{"formula": "tetragonal Al2InSc3Sb6", "sg": "P4mm", "case": "neutral Al antisite on the In site (Al_In), 48-atom cell, from the pure elements", "xc": "DFT (r2SCAN)", "remark": "doubtful: it includes the strain energy of another functional's geometry", "formation energy [eV]": 0.00}
{"formula": "diamond cubic Si", "case": "(001) facet, 8.2 Å film, hydrogen-capped", "xc": "DFT (r2SCAN)", "electron affinity [eV]": 3.61}
{"formula": "rhombohedral GaInO3", "sg": "R-3", "xc": "PBE+D3", "calculated band gap [eV]": 1.76, "experiment": "GaInO3 (β-Ga2O3 type, C2/m): band gap = 3.3 eV (approximate)"}
{"formula": "trigonal Sn3SiC4", "sg": "P3m1", "xc": "DFT-PBEsol", "volume [Å³/atom]": 14.4}
{"formula": "tetragonal WS2O", "sg": "P4/mmm", "xc": "DFT (r2SCAN)", "density of states within about 0.4 eV of the Fermi level [states/eV per atom]": 0.284}
{"formula": "tetragonal Hf2Si2PI", "sg": "P4mm", "case": "neutral P-site vacancy (V_P), 24-atom cell, from the pure elements", "xc": "DFT (r2SCAN)", "remark": "doubtful: it includes the strain energy of another functional's geometry", "formation energy [eV]": 2.26}
{"formula": "Na2RuO3", "sg": "C2/m", "xc": "DFT-PBE", "density [g/cm³]": 4.670, "mean distance to the nearest neighbour [Å]": 2.127, "lattice constant a [Å]": 5.472, "lattice constant b [Å]": 9.480, "lattice constant c [Å]": 5.665, "β of the conventional cell [°]": 109.3}
{"formula": "osbornite (TiN)", "case": "neutral O interstitial defect (O_i), 32-atom cell, Ti-rich", "xc": "DFT-PBE", "remark": "doubtful: it includes the strain energy of another functional's geometry", "formation energy [eV]": 3.10}
{"formula": "AlP", "case": "(110) film, about 10 Å thick, with N for the outermost P", "xc": "DFT-PBEsol", "calculated smallest direct gap [eV]": 0.340}
{"formula": "rhombohedral AlInPSb", "sg": "R3m", "case": "neutral P-site vacancy (V_P), 28-atom cell, from the pure elements", "xc": "PET-OMat-S+D3(BJ) (machine-learned potential)", "formation energy [eV]": 2.54}
{"formula": "rhombohedral CdPbTe2", "sg": "R-3m", "xc": "DFT (r2SCAN)", "remark": "doubtful: it includes the strain energy of another functional's geometry", "formation energy [eV/atom]": -0.43}
{"formula": "tetragonal Al5N3As2", "sg": "I-4m2", "case": "(100) facet, 5.3 Å film", "xc": "SevenNet-0 (machine-learned potential)", "surface energy [J/m2]": 0.86}
{"formula": "trigonal TaTiN2", "sg": "P-3m1", "case": "(10-10) facet, 10.2 Å film", "xc": "r²SCAN+SOC", "density of states within about 0.2 eV of the Fermi level [states/eV per atom]": 0.465}
{"formula": "AgGaTe2", "sg": "I-42d", "case": "(110) surface, 4.4 Å film", "xc": "HSE06@PBE", "calculated smallest direct gap [eV]": 2.645, "experiment": "bulk AgGaTe2 (I-42d): band gap = 1.32 eV"}
{"formula": "L10 FeNi", "sg": "P4/mmm", "case": "(110) facet, 7.0 Å film", "xc": "DFT-PBEsol", "density of states within about 0.2 eV of the Fermi level [states/eV per atom]": 1.027, "spin polarisation near the Fermi level [%]": -70.88, "largest spin moment on one atom [μB]": 2.891}
{"formula": "orthorhombic SiO2", "sg": "C2221", "case": "(110) facet, 4.3 Å film", "xc": "PBE+D3(BJ)", "remark": "doubtful: it includes the strain energy of another functional's geometry", "surface energy [J/m2]": 0.64, "experiment": "SiO2 (amorphous): mean surface energy = 0.259 J/m² (296 K, heat of solution)"}
{"formula": "antifluorite Li2Te", "sg": "Fm-3m", "case": "(111) surface, 14.9 Å film", "xc": "DFT-PBEsol", "electron affinity [eV]": 1.88}
{"formula": "orthorhombic Al2YLuO6", "sg": "Imm2", "xc": "AM05", "calculated widest gap near the Fermi level [eV]": 4.455, "calculated gap between filled and empty levels [eV]": 4.455}
{"formula": "trigonal MgSiN2", "sg": "P3m1", "case": "(11-20) facet, 9.3 Å film", "xc": "DFT-PBE", "mean distance to the nearest neighbour [Å]": 1.775, "distance between the film's outermost nuclei [Å]": 8.416, "shortest distance between two atoms [Å]": 1.636}
{"formula": "orthorhombic SnGeS2", "sg": "Pmc21", "xc": "rev-vdW-DF2", "electron effective mass [m_e]": 0.31}
{"formula": "GeSi7", "sg": "Cmm2", "case": "(010) surface, 9.5 Å film, hydrogen-capped", "xc": "DFT-PBEsol", "remark": "doubtful: it includes the strain energy of another functional's geometry", "surface energy relative to the bulk and H2 molecules [J/m²]": 0.418}
{"formula": "monoclinic CdZnTe2", "sg": "Pm", "xc": "DFT-PBEsol", "highest zone-centre vibration of the computed cell [cm⁻¹]": 171.6, "energy of mixing from ZnTe and CdTe in the R3m structure [meV/atom]": 10.75}
{"formula": "trigonal AlGaN2", "sg": "P3m1", "case": "(11-20) facet, 4.8 Å film", "xc": "HSE06@PBE", "electron affinity [eV]": 3.59}
{"formula": "TaSe2", "case": "Y atom occupying a Ta lattice site (Y_Ta) in a sheet, 25% Y", "xc": "DFT-PBE", "height between the outermost atoms [Å]": 3.460, "mean distance from the doped site to its 6 nearest neighbours [Å]": 2.797, "change in area per atom [%]": 7.122}
{"formula": "orthorhombic PdPtW", "sg": "Imm2", "case": "(100) facet, 5.5 Å film", "xc": "DFT-PBE", "density of states within about 0.2 eV of the Fermi level [states/eV per atom]": 0.529}
{"formula": "tetragonal Co9S8", "sg": "I4/mmm", "case": "P atom occupying a S lattice site (P_S) (4-fold site), 1 in 16", "xc": "LAK", "remark": "doubtful: it includes the strain energy of another functional's geometry", "substitution energy [eV]": 0.66}
{"formula": "rhombohedral NiCoSi4", "sg": "R-3m", "case": "In atom occupying a Si lattice site (In_Si) (4-fold site), 1 in 16", "xc": "DFT-PBEsol", "substitution energy [eV]": 1.60}
{"formula": "orthorhombic SnSc2O5", "sg": "Cmcm", "case": "(001) facet, 15.7 Å film", "xc": "PET-MAD-S 1.6 (machine-learned potential)", "surface energy [J/m2]": 1.53}
{"formula": "Mo3Te2Se4", "case": "sheet", "xc": "PET-OMAD-S (machine-learned potential)", "remark": "doubtful: the cell and its end members may not have kept one structure", "energy of mixing from MoTe2 and MoSe2 as such sheets [meV/atom]": 2.342}
{"formula": "Mo4AlS8", "sg": "I-4m2", "case": "Br substituting for S (3-fold site), 1 in 16", "xc": "DFT (r2SCAN)", "lattice constant a [Å]": 6.931, "lattice constant c [Å]": 9.802, "mean distance from the doped site to its 3 nearest neighbours [Å]": 2.487, "change in volume per atom [%]": 0.733}
{"formula": "hcp Pb", "sg": "P63/mmc", "xc": "DFT (LDA)", "density of states within about 0.2 eV of the Fermi level [states/eV per atom]": 0.550, "mean Fermi velocity [10⁵ m/s]": 10.35}
{"formula": "trigonal Mn2Na14O9", "sg": "P-3", "case": "H atom occupying an O lattice site (H_O) (site 3 of 3), 1 in 9", "xc": "DFT-PBEsol", "lattice constant a [Å]": 6.733, "lattice constant c [Å]": 9.439, "mean distance from the doped site to its 8 nearest neighbours [Å]": 2.631, "change in volume per atom [%]": 4.363}